{"formula": "SrSiO3", "sg": "Pm-3m", "xc": "HSE06 hybrid DFT", "volume [Å³ per atom]": 9.7, "measured": "SrSiO3 (C2/c): volume = 14.87 Å³/atom (293 K, diffraction)"}
{"formula": "RbLa2F7", "sg": "P63/mmc", "xc": "r2SCAN meta-GGA", "volume [Å³ per atom]": 18.6}
{"formula": "AgAlSiTe4", "sg": "I-4, No. 82", "xc": "r2SCAN+rVV10", "volume [Å³ per atom]": 30.4}
{"formula": "Li15Cu8Sn6", "sg": "R-3m, No. 166", "xc": "r2SCAN meta-GGA", "volume [Å³ per atom]": 15.4}
{"formula": "CaZn2AsP", "sg": "P3m1, No. 156", "xc": "r2SCAN meta-GGA", "volume [Å³ per atom]": 19.9}
{"formula": "behierite (tantalum borate)", "xc": "HSE06 hybrid DFT", "volume [Å³ per atom]": 8.8, "measured": "volume = 8.82 Å³/atom (diffraction)"}
{"formula": "NaSiBO4", "sg": "P63, No. 173", "xc": "r2SCAN+rVV10", "volume [Å³ per atom]": 10.1, "measured": "volume = 10.25 Å³/atom (diffraction)"}
{"formula": "TbPo", "sg": "P-6m2", "xc": "r2SCAN meta-GGA", "volume [Å³ per atom]": 31.9, "measured": "TbPo (Fm-3m): volume = 30.58 Å³/atom (diffraction)"}